DFT results

We ran GFN1-xTB (tight binding) on WMo3S8 (P-6m2) (+2% biaxial strain in the (0001) plane) (remark: doubtful: it relaxed to a cell whose proportions differ from the given one's by over 8%) and found that its average volume per atom is 18.2 Å³ per atom.
When ε-Ti2N (P42/mnm) (+1% biaxial strain in the (001) plane) is calculated with LDA, the theoretical E_g is 0.00 eV.
When Ta2Nb3CN4 (I4/mmm) is calculated with PBEsol, the theoretical E_g is 0.00 eV.
When a 2D form of MoS2 (uniaxial Δa/a_0 = +0.5%, with a the shortest lattice vector) is calculated with PBE0@PBE, the E_vac − E_CBM is 3.66 eV.
When HgSiBi2 (P3m1) is calculated with PBEsol, the density of states N(E) averaged over approximately E_F ± 0.2 eV is 0.516 states/eV per atom and the mean Fermi speed is 4.606 10⁵ m/s.
When CdHgPCl (Pmm2) (-1.2% isotropic strain within the (010) plane) is calculated with r2SCAN+rVV10 (remark: doubtful), the hole effective mass (harmonic mean over directions) is 0.478 m₀.
When Si2GeO6 (C222) (+2% isotropic strain within the (001) plane) is calculated with HSE06@PBE, the theoretical E_g is 6.57 eV.
When MgZn5Te6 (Pmm2) is calculated with PBEsol, the S-wave velocity of the polycrystalline material is 1.974 km s⁻¹ and the θ_D^el is 214.3 K.
When hexagonal NiSe (pressurized to 2.5 GPa) is calculated with PET-OMat-S (machine-learned potential), the lowest optical-branch frequency at the BZ center (negative for an imaginary mode) is 107.8 1/cm.
When zinc-blende CdTe (F-43m) (+1% biaxial strain in the (110) plane) is calculated with PBE (remark: without LO-TO splitting), the maximum zone-center phonon frequency (no LO-TO splitting) is 132 1/cm. In the lab, unstrained CdTe (F-43m) shows a highest zone-centre phonon of 141 cm⁻¹ (Raman scattering).
When LaYScBiO6 (Pm) is calculated with PBEsol, the mean distance d_avg of the 5 nearest atoms from the Y site is 2.193 angstrom.
We ran PBE on LaYAl2O6 (I-42m) and found that its average volume per atom is 10.7 Å³ per atom.
When SnGe3Se3Te (Pm) is calculated with LDA, the theoretical direct band gap is 0.477 eV.
When MgCd2ZnO4 (Pm) (-0.8% isotropic strain within the (100) plane) is calculated with PBEsol, the average volume per atom is 13.7 Å³ per atom.
We ran PBEsol on hexagonal La2O3 (P-3m1) and found that its theoretical direct band gap is 3.864 eV. In the lab, La2O3 (C-form, Ia-3) shows an optical gap of 5.6 eV (film, onset of strong absorption, UV absorption edge).
When HfGeSi2O8 (P3m1) is calculated with r2SCAN, the hole effective mass (harmonic mean over directions) is 1.987 m₀.
When CsCl-type TiCu is calculated with MACE-MPA-0 (machine-learned potential), the Voigt–Reuss–Hill shear modulus is 24.17 GPa, the E_Hill is 67.69 GPa, the elastic tensor component C11 is 115.1 GPa, the elastic tensor component C12 is 112.6 GPa and the elastic tensor component C44 is 74.54 GPa. In experiments on TiCu (amorphous), the Young's modulus is 96.7 GPa (293 K).
We ran WC on MoRu (P-3m1) (remark: doubtful: it includes the strain energy of another functional's geometry) and found that its E_form is 0.18 eV per atom.
We ran LDA on cubic antiperovskite Fe3ZnC (+0.8% isotropic strain within the (001) plane) and found that its density of states N(E) averaged over approximately E_F ± 0.2 eV is 0.685 states/eV per atom, its spin polarisation near the Fermi level is -74.62 %, its largest on-site spin moment is 1.494 μB, its E_strain is 2.287 meV atom⁻¹ and its average in-plane normal stress (+ tensile, − compressive) is 4.274 GPa.
We ran PBEsol on HgZnTe2 (P3m1) and found that its average volume per atom is 31.2 Å³ per atom.
We ran PBE+U on Ca3MnVO6 (R-3c) and found that its average volume per atom is 12.4 Å³ per atom.
We ran RPBE on wurtzite BeTe (P6_3mc) (+0.75% isotropic strain within the (0001) plane) and found that its average volume per atom is 23.6 Å³ per atom.
When YScAlN3 (P3m1) (+1.6% uniaxial strain along [1-100]) is calculated with LDA, the theoretical direct band gap is 1.431 eV.
When gamma-CuI ((111)-plane biaxial strain: -2.25%, cell clamped out of plane) is calculated with r2SCAN, the hole effective mass (harmonic mean over directions) is 0.505 m₀, the E_strain is 9.580 meV atom⁻¹ and the average in-plane normal stress (+ tensile, − compressive) is -2.538 GPa. In experiments on unstrained CuI (F-43m), the hole mass is 1.4 m_e (from emission band temperature shift, exciton-electron collision emission).
We ran PBE+U on GeCr2O4 (I2_12_12_1) and found that its E_form is -2.02 eV per atom.
We ran MACE-MPA-0 (machine-learned potential) on GeSi4C4Sn (Imm2) and found that its lowest optical-branch frequency at the BZ center (negative for an imaginary mode) is 93.90 1/cm.
We ran MACE-MPA-0+D3(BJ) (machine-learned potential) on LaNbO4 (P-4m2) and found that its average volume per atom is 12.4 Å³ per atom. In the lab, LaNbO4 (C2/c) shows a volume of 13.85 Å³/atom (diffraction).
When Ge9SnSi2 (Cm) is calculated with rev-vdW-DF2, the theoretical E_g is 0.00 eV.
We ran GLLB-SC on Zn3P2O8 (C2/c) and found that its theoretical direct band gap is 6.281 eV.
When Gd2AuSn4 (P-4m2) (uniaxial [100] strain of -1.2%) is calculated with PBEsol, the density of states N(E) averaged over approximately E_F ± 0.2 eV is 0.510 states/eV per atom, the spin polarisation near the Fermi level is -20.35 %, the largest on-site spin moment is 6.795 μB, the E_strain is 0.636 meV atom⁻¹ and the uniaxial stress σ (positive in tension) is -0.663 GPa.
When MgZn5O6 (Cm) (-3.6% isotropic strain within the (001) plane) is calculated with rigid-ion Morse (force field), the E_strain is 19.34 meV atom⁻¹ and the average in-plane normal stress (+ tensile, − compressive) is -7.768 GPa.
We ran LDA on Ir6TiSi2 (P-6) (pressurized to 9 GPa) and found that its density of states N(E) averaged over approximately E_F ± 0.2 eV is 0.819 states/eV per atom.